Computed values

crystal	symmetry	system	functional	remark	result	experiment
CoPd	P-6m2	-	DFT-PBEsol	-	DOS within ~0.2 eV of EF 0.992 states/eV per atom; Fermi-surface average of vF 3.470 10⁵ m/s; degree of spin polarisation around EF -73.17 %; highest spin magnetic moment among all atomic sites 2.008 Bohr magnetons	CoPd (alloy, Fm-3m): ordered moment = 2 μB (for Co, neutron diffuse scattering)
VPtNi	Imm2	-	DFT (LDA)	-	DOS within ~0.2 eV of EF 0.789 states/eV per atom; Fermi-surface average of vF 3.635 10⁵ m/s	-
NbRu2Ti	Fm-3m	-	DFT-PBE	doubtful	DOS within ~0.2 eV of EF 0.872 states/eV per atom	-
monoclinic ordered Sn0.5Si2Ge1.5C	Cm	-2% uniaxial strain along [001]	GFN1-xTB (tight binding)	-	DOS within ~0.2 eV of EF 0.168 states/eV per atom; energy relative to the unstrained structure 4.062 meV per atom; tension-positive uniaxial stress -3.692 GPa	-
trigonal lanthanum aluminum nitride LaAl2N3	P-3m1	-	DFT-PBE	-	DOS within ~0.2 eV of EF 0.241 states/eV per atom	-
tetragonal titanium zirconium carbide Ti2ZrC3	I4/mmm	-	SCAN	-	DOS within ~0.2 eV of EF 0.124 states/eV per atom	-
PtNiSi2	Pmc21	-	DFT-PBEsol	-	DOS within ~0.2 eV of EF 0.238 states/eV per atom	-
orthorhombic CuSbS2	Pmn2_1	-	DFT (LDA)	-	DOS within ~0.2 eV of EF 0.098 states/eV per atom	-
monoclinic LaAsP2	C2/m	+3% biaxial strain in the (010) plane, other dimensions held	DFT-r2SCAN	-	DOS within ~0.2 eV of EF 0.475 states/eV per atom; energy relative to the unstrained structure 19.54 meV per atom; ⟨σ∥⟩ (tension positive) 4.570 GPa	-
cubic Ag-Sn compound Ag3Sn	Pm-3m	-	DFT-PBE	-	DOS within ~0.2 eV of EF 0.334 states/eV per atom	-
rhombohedral Nb5C2N3	R-3m	+1.2% biaxial strain in the (0001) plane	DFT-PBEsol	-	DOS within ~0.2 eV of EF 0.438 states/eV per atom; energy relative to the unstrained structure 4.471 meV per atom; ⟨σ∥⟩ (tension positive) 5.743 GPa	-
rock salt HoN	-	-	WC	doubtful	DOS within ~0.2 eV of EF 2.487 states/eV per atom; degree of spin polarisation around EF -96.96 %	-
trigonal ordered Ti0.5Hf0.5C	P3m1	-	DFT-PBE	-	DOS within ~0.2 eV of EF 0.106 states/eV per atom	-
HfSnS2Te2	-	2D form, -1.5% uniaxial strain in its plane, at right angles to a shortest lattice vector	DFT-PBEsol	-	DOS within ~0.2 eV of EF 0.258 states/eV per atom; energy relative to the unstrained structure 1.523 meV per atom; uniaxial membrane stress (negative in compression) -0.761 N/m	-
tetragonal AgBiGe2P4	I-4	-	DFT-PBE	-	DOS within ~0.2 eV of EF 0.135 states/eV per atom	-
tetragonal titanium tantalum carbide TiTaC2	P4/mmm	-	DFT-PBEsol	-	DOS within ~0.2 eV of EF 0.294 states/eV per atom; Fermi-surface average of vF 6.840 10⁵ m/s; Voigt–Reuss–Hill shear modulus 230.3 GPa; Hill Young's modulus EH 553.5 GPa; stiffness matrix element C11 601.9 GPa; stiffness matrix element C12 209.1 GPa	-
tetragonal NdZnSbO	P4/nmm	+0.75% biaxial strain in the (001) plane	DFT (LDA)	-	DOS within ~0.2 eV of EF 2.630 states/eV per atom; degree of spin polarisation around EF 95.96 %; highest spin magnetic moment among all atomic sites 2.954 Bohr magnetons; energy relative to the unstrained structure 0.710 meV per atom; ⟨σ∥⟩ (tension positive) 0.978 GPa	-
C15 TaCo2	Fd-3m	-	DFT-r2SCAN	doubtful: the average over energy may be far from the value at the Fermi level itself, and can even change the other way	DOS within ~0.2 eV of EF 0.758 states/eV per atom; degree of spin polarisation around EF 23.45 %	-
CrWN2	P-6m2	-0.5% biaxial strain in the (0001) plane	r2SCAN+rVV10	-	DOS within ~0.2 eV of EF 0.641 states/eV per atom; Fermi-surface average of vF 2.289 10⁵ m/s; degree of spin polarisation around EF 82.89 %; highest spin magnetic moment among all atomic sites 1.662 Bohr magnetons	-
monoclinic ordered PtGe0.25Si0.75	Pm	-2.4% uniaxial strain along [100]	DFT-PBE	-	DOS within ~0.2 eV of EF 0.233 states/eV per atom; energy relative to the unstrained structure 5.122 meV per atom; tension-positive uniaxial stress -4.318 GPa	-
Nb2V3Mo3	Pmm2	-	DFT (LDA)	-	DOS within ~0.2 eV of EF 1.020 states/eV per atom	-
trigonal Nb-Ag-Cu compound Nb2AgCu3	P3m1	-	WC	-	DOS within ~0.2 eV of EF 0.647 states/eV per atom	-
D019 V3Sn	-	-	DFT-PBE	-	DOS within ~0.2 eV of EF 1.294 states/eV per atom	-
NaGe2	P-3m1	on the lattice of SrGe2	DFT-PBEsol	-	DOS within ~0.2 eV of EF 0.462 states/eV per atom; Fermi-surface average of vF 5.116 10⁵ m/s	-
orthorhombic Ag-Cu-In compound Ag3Cu3In2	Pmm2	-2% uniaxial strain along [100]	TPSS	-	DOS within ~0.2 eV of EF 0.296 states/eV per atom	-
tetragonal ZrNbCN	P4/mmm	-	WC	-	DOS within ~0.2 eV of EF 0.360 states/eV per atom; Fermi-surface average of vF 7.810 10⁵ m/s	-
tetragonal yttrium indium aluminum arsenide YInAl2As4	P4/mmm	-	LAK	-	DOS within ~0.2 eV of EF 0.303 states/eV per atom	-
cubic Co-Ti compound CoTi2	Fm-3m	-	WC	-	DOS within ~0.2 eV of EF 0.954 states/eV per atom	-
BiNi	P63/mmc	on the lattice of BiPd	DFT-PBE	-	DOS within ~0.2 eV of EF 0.758 states/eV per atom; Fermi-surface average of vF 5.368 10⁵ m/s; highest spin magnetic moment among all atomic sites 0.000 Bohr magnetons; directionally averaged bare plasma frequency 5.431 eV; bare in-plane plasma frequency ωp,ab 5.606 eV; c-axis Drude plasma frequency 5.063 eV	-
HfNb3Si4	Pmmm	at 8 GPa	LDA (VWN)	-	DOS within ~0.2 eV of EF 0.478 states/eV per atom	-
orthorhombic strontium zirconium ruthenium oxide Sr2ZrRuO6	Pmm2	-	DFT-PBE	-	DOS within ~0.2 eV of EF 0.247 states/eV per atom; degree of spin polarisation around EF -62.07 %; highest spin magnetic moment among all atomic sites 1.495 Bohr magnetons	-
hexagonal lanthanum lutetium silicide La2Lu2Si3	P-6m2	at 1.5 GPa	DFT-PBE	-	DOS within ~0.2 eV of EF 1.072 states/eV per atom	-